Crystal & Space group & Case & observed & Theory & Remark & net spin moment [μB/atom] \\
\hline
Ca3Fe2O5Cl2 & I4/mmm, No. 139 & - & - & HSE & - & 0.83 \\
Fe2S3 & P21/m & - & - & HSE & doubtful: it relaxed to a cell whose proportions differ from the given one's by over 8% & 0.40 \\
Fe6GaAl5 & Cmmm, No. 65 & moments aligned ferromagnetically & - & GGA-PBEsol & - & 0.34 \\
FeCl2F6 & R-3, No. 148 & under 1.5 GPa & - & GGA-PBEsol & - & 0.22 \\
Cd3Y4Fe2 & P2/m, No. 10 & moments aligned ferromagnetically & - & r²SCAN & - & 0.34 \\
FeAl5 & P-62m, No. 189 & - & - & optB88-vdW & - & 0.02 \\
EuNiGa6 & P4/mmm, No. 123 & - & - & GGA-PBEsol & - & 0.85 \\
Mn3N & P6322, No. 182 & +1.6% isotropic strain within the (10-10) plane & - & GGA-PBEsol & doubtful & 0.59 \\
V2CrS4Se2 & P3m1, No. 156 & +2.25% equibiaxial strain in (0001), other strain components zero & - & HSE & doubtful: the cells may be in different spin or electronic states, so their differences needn't come from the stated change & 0.22 \\
CaCrRh2 & P4/mmm & - & - & GGA-PBEsol & - & 0.52 \\
Fe2CoB2 & P4/mbm, No. 127 & - & - & LDA & doubtful: it relaxed to a cell whose proportions differ from the given one's by over 8% & 0.03 \\
Y2Co4SiGe & Amm2, No. 38 & antiferromagnetic order between adjacent (110) planes & - & GGA-PBEsol & doubtful: a label or description may not fit the structure that was computed & 0.00 \\
V3WFe2 & P4/mmm & - & - & GGA-PBEsol & - & 0.19 \\
cubic perovskite strontium ferrate(IV) & - & magnetic ordering: UUD & SrFeO3 (Pm-3m): saturation moment per atom 0.7 μB (in a saturating field, 4 K, pulsed-field magnetization along [111]) & LDA & - & 0.24 \\
Fe5B2 & C2/c, No. 15 & - & - & GGA-PBEsol & - & 1.31 \\
FeNiAg2 & P4mm, No. 99 & - & - & GGA-PBEsol & - & 0.84 \\
MnIrCoPb & F-43m & on the lattice of MnIrCoGe & - & LDA (VWN) & - & 1.24 \\
Mn3Si2Te6 & P-31c & - & - & HSE & not the ground state & 1.36 \\
NpSb (neptunium antimonide) & P4/mmm, No. 123 & - & - & rVV10 & - & 2.23 \\
NiTaF6 & C2/m, No. 12 & - & - & rev-vdW-DF2 & - & 0.12 \\
CrMnF6 & R-3, No. 148 & - & - & HSE & - & 0.12 \\
U2Co3Si & P63/mmc, No. 194 & +2.4% isotropic strain within the (0001) plane & - & BEEF-vdW & - & 0.33 \\
HfZrVSe6 & P312, No. 149 & - & - & rev-vdW-DF2 & - & 0.13 \\
Eu2BiSb2 & Immm, No. 71 & under 0.5 GPa & - & r²SCAN & - & 2.73 \\
Fe2NiSn & P4/mmm & - & - & HISS & - & 1.59 \\
Fe2B (diiron boride) & I4/mcm, No. 140 & under 1.5 GPa & Fe2B (Al2Cu type, I4/mcm) at ambient pressure: saturation moment per atom 1.28 μB (bulk magnetic measurements) & GGA-PBEsol & - & 1.08 \\
CoRu5 & Amm2, No. 38 & - & - & GGA-PBEsol & - & 0.07 \\
CoPd5 & P-6m2, No. 187 & - & - & vdW-DF & - & 0.52 \\
MnFeNi4Ga2 & P4/mmm, No. 123 & [001] axis strained uniaxially by +1% & - & r²SCAN & - & 1.11 \\
CoFe & Pmma, No. 51 & - & CoFe (Pm-3m): saturation moment per atom 2.5 μB (0 K) & HSE & not the ground state & 2.31 \\
FePd & Pm-3m & - & Fe0.5Pd0.5 (alloy, Fm-3m): saturation moment per atom 1.586 μB & SCAN & not the ground state & 1.77 \\
Fe7Co3PdNi3 & P4mm, No. 99 & [001], [100] shear strain component = +1.8% & - & r²SCAN & - & 1.96 \\